Calculated properties

## Mg4ZrTiO8 (space group C2/m), +4.5% uniaxial strain along [001]
MACE-MPA-0+D3(BJ) (machine-learned potential) results
V/N: 11.6 Å³ per atom

## K2Au4CdS4 (space group Ibam)
PET-MAD-S 1.6 (machine-learned potential) results
V/N: 25.1 Å³ per atom
measured: volume 24.60 Å³/atom (diffraction)

## Zr₃Nb₃C₂N₄ (space group P4mm), (001) biaxial strain, ε = +1.5%
GGA-PBE results
V/N: 11.9 Å³ per atom

## copper chromium disulfide (space group R3m), (0001) biaxial strain, ε = -2%
GGA-PBEsol results
V/N: 15.3 Å³ per atom
measured: unstrained CuCrS2 (R3m): volume 16.35 Å³/atom (300 K, diffraction)

## zincblende SnGe
WC results
V/N: 29.2 Å³ per atom

## fcc calcium (space group Fm3̄m), external pressure of 2 GPa
DFT-LDA results
V/N: 34.5 Å³ per atom
measured: Ca (Fm-3m) at ambient pressure: volume 43.34 Å³/atom (diffraction)

## Cd₃ZnSe₄ (space group Pm), under uniaxial strain of +2.4% in the [100] direction
GGA-PBEsol results
V/N: 26.9 Å³ per atom

## Sc₃In₂N₅ (space group Immm), external pressure of 20 GPa
DFT-LDA results
V/N: 10.5 Å³ per atom

## TiO2 (space group P42/nmc)
GGA-PBEsol results
V/N: 9.7 Å³ per atom
measured: TiO2 (P42/mnm): volume 10.39 Å³/atom (diffraction)

## PdCdSi (space group Fmmm), at 4.5 GPa
GGA-PBEsol results
V/N: 16.1 Å³ per atom

## CdTeMoO6 (space group P-421m), +1.2% biaxial strain in the (001) plane
PET-OMat-S+D3(BJ) (machine-learned potential) results
V/N: 14.4 Å³ per atom
measured: unstrained CdTeMoO6 (P-421m): volume 14.07 Å³/atom (293 K, diffraction)

## Mn₃FeNi₄ (space group P4/mmm), (001) biaxial strain, ε = +2%
PET-OMat-S (machine-learned potential) results
V/N: 12.1 Å³ per atom